Simulation summary

crystal & symmetry & system & theory & remark & result & measured \\
\hline
6H-SiC & P63mc & +1% uniaxial strain along [11-20], other dimensions held & WC & - & calculated smallest direct gap 3.032 eV & unstrained SiC (3C, F-43m): smallest direct gap = 6.0 eV (298 K) \\
Cs2SnPbI6 & P4/mmm & - & PET-MAD-S 1.6 (machine-learned potential) & - & B0 15 GPa & - \\
Ge2Bi2S2Te3 & #8 & - & r2SCAN & - & average distance from the Bi site to its 6 nearest neighbors 3.061 Å & - \\
AgInClBr & #38 & -1.5% uniaxial strain along [100], other dimensions held & rev-vdW-DF2 & - & mean NN distance 2.778 Å; minimum first-shell distance around Ag 2.615 Å; longest Ag bond length in the first coordination shell 2.838 Å & - \\
PbHgF3 & R3c & - & PBEsol & - & near-Fermi-level density of states (DOS, window half-width ≈ 0.2 eV) 0.557 states/eV per atom & - \\
InGaN2 (indium gallium nitride) & #156 & - & PET-MAD-S 1.6 (machine-learned potential) & - & Voigt–Reuss–Hill shear modulus 73.84 GPa; Young's modulus E in the Hill approximation 191.7 GPa; single-crystal elastic constant C11 257.1 GPa; single-crystal elastic constant C12 111.8 GPa; single-crystal elastic constant C13 93.52 GPa; single-crystal elastic constant C33 316.8 GPa & - \\
SnGaSbTe4 & - & isolated sheet & HSE06 & doubtful & electron affinity (EA) 4.41 eV & - \\
PbSrRu2O6 (lead strontium ruthenium oxide) & #44 & - & SevenNet-0 (machine-learned potential) & - & Voigt–Reuss–Hill shear modulus 35.38 GPa; Young's modulus E in the Hill approximation 98.42 GPa; polycrystalline Poisson's ratio ν (Hill average) 0.391; longitudinal acoustic velocity (polycrystalline average) 5.028 km s⁻¹; transverse elastic wave velocity in the polycrystal 2.129 km s⁻¹; Debye temperature (elastic) 307.9 K & - \\
A15 Nb3Si & Pm-3n & at 4 GPa & r2SCAN & - & near-Fermi-level density of states (DOS, window half-width ≈ 0.2 eV) 1.225 states/eV per atom & - \\
Fe-Pt-Pd-Ni compound FePtPdNi & #47 & - & PBE & - & formation enthalpy -0.14 eV/atom & - \\
Sr2TiPbO6 (strontium titanium lead oxide) & #123 & - & SevenNet-l3i5 (machine-learned potential) & - & formation enthalpy -2.35 eV/atom & - \\
CoVTe4 (cobalt vanadium telluride) & #187 & - & r2SCAN+rVV10 & - & near-Fermi-level density of states (DOS, window half-width ≈ 0.2 eV) 0.491 states/eV per atom; spin polarization ratio near the Fermi energy 36.44 %; maximum local spin moment 1.367 μ_B & - \\
GeHf3O8 & #47 & - & rSCAN & - & calculated band gap 1.89 eV & - \\
B1 silver chloride & - & at 4 GPa & PBE & - & conduction-band effective mass 0.26 m_e & AgCl (Fm-3m) at ambient pressure: electron mass = 0.43 m_e (polaron) \\
SiGe & #194 & - & PET-OMAD-S (machine-learned potential) & - & volume per atom 17.6 Å³ per atom & - \\
HfZrCl8 (hafnium zirconium chloride) & #3 & +3% biaxial strain in the (001) plane & rev-vdW-DF2 & - & strain energy 4.878 meV atom⁻¹; mean in-plane normal stress in the tension-positive convention 0.867 GPa & - \\
CdMgTe2 (cadmium magnesium telluride) & #187 & - & PET-OMAD-S (machine-learned potential) & doubtful: it includes the strain energy of another functional's geometry & formation enthalpy -0.37 eV/atom & - \\
BiVO4 (bismuth vanadate) & #125 & +0.8% uniaxial strain along [100] & B3LYP & - & calculated smallest direct gap 2.636 eV & - \\
LuCuAsI & #156 & on the lattice of LuCuPI & PBEsol & - & calculated band gap 1.03 eV & - \\
PdGeAs & #216 & - & PBE & without LO-TO splitting & highest-frequency Γ mode without LO–TO splitting 160 cm-1 & - \\
MgZn2O3 (magnesium zinc oxide) & #8 & +2% uniaxial strain along [010], other dimensions held & PBE & - & calculated band gap 1.36 eV & MgZn2O3 (alloy, P63mc): band gap = 3.99 eV (film, optical transmission) \\
Na3Bi (sodium bismuthide) & #194 & on the lattice of Na3Sb & MS2 & doubtful: the gap is so narrow that the bands may be crossed or inverted & calculated smallest direct gap 0.037 eV & Na3Bi (bilayer (two triple layers), (001) oriented, P63/mmc): band gap = 0.41 eV (few layers, film, 2 layers, 5 K, scanning tunnelling spectroscopy) \\
HfZr2TiN4 (hafnium zirconium titanium nitride) & #25 & +2% biaxial strain in the (001) plane, other dimensions held & PBEsol & - & strain energy 17.37 meV atom⁻¹; mean in-plane normal stress in the tension-positive convention 12.15 GPa & - \\
Cu-Ta-Ru-Co compound CuTaRuCo5 & #25 & on the lattice of TiTaRuCo5 & PBEsol & - & near-Fermi-level density of states (DOS, window half-width ≈ 0.2 eV) 1.228 states/eV per atom; spin polarization ratio near the Fermi energy -45.72 %; maximum local spin moment 1.609 μ_B & - \\
Ga2AlP2Sb & P3m1 & on the lattice of Ga2AlAs2Sb & PET-MAD-S 1.6 (machine-learned potential) & - & B0 49 GPa & - \\
Pd-Ni-Au-Zn compound PdNiAuZn & #93 & - & PBE & doubtful: it includes the strain energy of another functional's geometry & formation enthalpy -0.17 eV/atom & - \\
TaNbN2 (tantalum niobium nitride) & #38 & +0.5% uniaxial strain along [100] & r2SCAN & - & longest N bond length in the first coordination shell 2.236 Å; average strain perpendicular to the loading direction -0.093 % & - \\
Hg4SeTe2S & #39 & -1.5% biaxial strain in the (001) plane & SevenNet-0 (machine-learned potential) & - & strain energy 1.029 meV atom⁻¹; mean in-plane normal stress in the tension-positive convention -0.342 GPa & - \\
TiNi4As2 (titanium nickel arsenide) & #136 & +3% uniaxial strain along [110] & MACE-MPA-0 (machine-learned potential) & - & strain energy 4.920 meV atom⁻¹; uniaxial tensile stress (negative in compression) 3.866 GPa & - \\
Ni2AsBr & P-6m2 & at 10 GPa & WC & - & calculated band gap 0.00 eV & - \\
CoNiSi4 & R-3m & -1% biaxial strain in the (10-10) plane & PBEsol & - & lattice parameter along the a axis 3.783 Å; lattice parameter c 36.70 Å; ρ 5.086 g/cm³; mean NN distance 2.269 Å; minimum first-shell distance around Co 2.232 Å; longest Co bond length in the first coordination shell 2.322 Å & - \\
CsPt2Se3 (cesium platinum selenide) & #166 & - & rSCAN & - & calculated smallest direct gap 1.178 eV & - \\